Calculated properties

| compound | symmetry | case | functional | remark | result | measured |
|---|---|---|---|---|---|---|
| (101) tetragonal Al9Co2La surface | I41/amd, #141 | spin-unpolarized | r²SCAN | - | γ_surf 1.2 J/m^2 | - |
| Ga2O4Zn spinel | - | - | r2SCAN+rVV10 | - | shear modulus G 87 GPa; Young's modulus 229 GPa | Young's modulus = 227 GPa (polycrystal) |
| MgAl2Te4 | I-4 | (100) surface, against: water | HSE06, as a correction to r2SCAN+rVV10 | about 0.4 eV less on a face of like energy | ionisation potential at the HSE06 level 6.69 eV; HSE06 electron affinity 3.75 eV | - |
| tetragonal CuGaPt2 | I4/mmm, #139 | - | r²SCAN | - | V/N 14 Å^3/atom | - |
| monoclinic AgAsF6S16 | C2/c, #15 | - | r2SCAN+rVV10 | - | V/N 21 Å^3/atom | volume = 21.79 Å³/atom (diffraction) |
| monoclinic Ac5O12Rh2 | C2/m, #12 | - | r²SCAN | the magnetic order is undecided | magnetization M 0.2 μB/atom | - |
| (11-1) monoclinic O11Sr4Ta2Zn2 surface | Cm, #8 | - | r²SCAN | may be polar | γ_surf 1.5 J/m^2 | - |
| cubic Fe2ScV | Fm-3m, #225 | compare: elements | RPBE | - | GGA-RPBE atomic volume 13.49 Å^3/atom; ΔEf (RPBE) -0.065 eV atom⁻¹; RPBE max. site moment 0.00 μ_B | - |
| monoclinic Ba3Ga6O13 | C2, #5 | - | r²SCAN | - | calculated minimum direct energy gap 3.52 eV | - |
| hexagonal ordered Ba0.5Ca0.5Te | P63/mmc, #194 | - | r2SCAN+rVV10 | - | V/N 37 Å^3/atom | - |
| (100) orthorhombic Be3Se4Zn surface | Pmn21, #31 | - | r²SCAN | - | γ_surf 0.5 J/m^2 | - |
| orthorhombic MoN4Sc2 | Pnma, #62 | - | r²SCAN | - | r2SCAN electronic dielectric constant 7.36 | - |
| rhombohedral FrNb3O6 | R-3, #148 | - | r2SCAN+rVV10 | - | mass density 5.74 g/cc; decomposition energy (negative if stable) 77 meV per atom | - |
| (10-13) trigonal BiLiSr4Te3 surface | P-3m1, #164 | - | r2SCAN+rVV10 | may be polar | γ_surf 0.6 J/m^2 | - |
| (10-14) rhombohedral Cr3In2O12 surface | R-3, #148 | spin-unpolarized | r²SCAN | - | γ_surf 0.5 J/m^2 | - |
| Ti2TaFe6AlSi2 | Immm | - | HSE06 | - | calculated minimum direct energy gap 2.12 eV; calculated band-gap energy (incl. SOC) 1.84 eV | - |